Calculated properties

Mo5IrB6 (Amm2) (no spin) was studied in r2SCAN, where its energy of formation equals -0.41 eV per atom. YScTe2Se2 (P-1) was studied in r2SCAN, where its energy of formation equals -1.52 eV per atom. Within r2SCAN, Li2MgGa4 (P63/mmc) is found to have an energy of formation of -0.28 eV per atom. Tb4PtGa12 (Im-3m) was studied in r2SCAN, where its energy of formation equals -0.69 eV per atom. Cu2WO4 (I41/a) was studied in r2SCAN+U, where its energy of formation equals -1.33 eV per atom. Within r2SCAN+rVV10, Ge2SbTe2 (R3m) is found to have an energy of formation of -0.03 eV per atom. LiCuIn2Te4 (I-42m) was studied in r2SCAN+rVV10, where its energy of formation equals -0.53 eV per atom. Within r2SCAN+rVV10, Ba3BiN (R-3m) is found to have an energy of formation of -1.07 eV per atom. Within r2SCAN, pyrite-type NiSe2 (Pa-3) is found to have an energy of formation of -0.33 eV per atom. Experiment gives it a formation enthalpy of -109 kJ/mol (give or take 0.044, at 298 K). Within r2SCAN, KBaNb2O6 (Fm-3m) is found to have an energy of formation of -2.98 eV per atom. Within r2SCAN, ScGeTe3 (R-3) is found to have an energy of formation of -0.78 eV per atom. Ta2W3Si10 (C2/m) was studied in r2SCAN, where its energy of formation equals -0.31 eV per atom. pyrochlore neodymium hafnate was studied in r2SCAN, where its energy of formation equals -3.83 eV per atom. Within r2SCAN+U, SrCu10O6 (P21/c) is found to have an energy of formation of -0.85 eV per atom. Within r2SCANh, CdGaSb3 (Pna21) is found to have an energy of formation of -0.14 eV per atom. KNaTaWO6 (R3m) was studied in r2SCAN, where its energy of formation equals -2.60 eV per atom. Ba6CoSc2Ta3O18 (R-3m) was studied in r2SCAN+rVV10, where its energy of formation equals -3.33 eV per atom. Ti3O3F6·H2O (Cmm2) was studied in r2SCANh, where its energy of formation equals -3.00 eV per atom. Within r2SCAN+U, Zn3Ni13O16 (Im-3m) is found to have an energy of formation of -1.30 eV per atom. La2AcPo3 (Immm) was studied in r2SCAN, where its energy of formation equals -1.46 eV per atom. Within r2SCAN, LuTi2B4C (R-3m) is found to have an energy of formation of -0.94 eV per atom. Within r2SCAN, CoAl6 (Cmcm) is found to have an energy of formation of -0.16 eV per atom. Ru3Pt3Ga10 (P-4n2) was studied in r2SCAN, where its energy of formation equals -0.52 eV per atom. Within r2SCAN+U, VO (P63/mmc) is found to have an energy of formation of -2.09 eV per atom. Measurements on VO (Fm-3m) find a formation enthalpy of -431 kJ/mol (298 K).